{"compound": "TiP", "space_group": "I41md", "method": "r2SCAN", "shear modulus μ [GPa]": 84.5, "elastic modulus [GPa]": 210}
{"compound": "Hg2InBi5", "space_group": "Cm", "method": "r2SCAN+rVV10", "relative surplus of electronic states immediately below the Fermi energy over those immediately above [%]": 6, "density of states on the low-DOS side of the Fermi energy [per eV per atom]": 0.42}
{"compound": "rhombohedral InNaSe2", "space_group": "R-3m", "method": "r2SCAN+rVV10", "cell volume per atom [Å³ per atom]": 23.7, "experiment": "volume = 23.79 Å³/atom (diffraction)"}
{"compound": "Ba2LaFe3O9", "space_group": "P4/mmm", "system": "(001) surface", "method": "r2SCAN", "surface formation energy [J/m2]": 1.03}
{"compound": "monoclinic In2Hg3Te6", "space_group": "C2", "method": "r2SCAN+rVV10", "cell volume per atom [Å³ per atom]": 34.7}
{"compound": "orthorhombic CdBa2Te3", "space_group": "Pnma", "method": "HSE06", "calculated smallest direct band-gap energy E_g,dir [eV]": 2.17}
{"compound": "orthorhombic Zn2Au4Sc3", "space_group": "Amm2", "method": "r2SCAN", "ΔH_f [eV/atom]": -0.71}
{"compound": "trigonal rubidium indium molybdate", "space_group": "P-3m1", "method": "r2SCAN", "total magnetic moment per atom [μB per atom]": 0.00}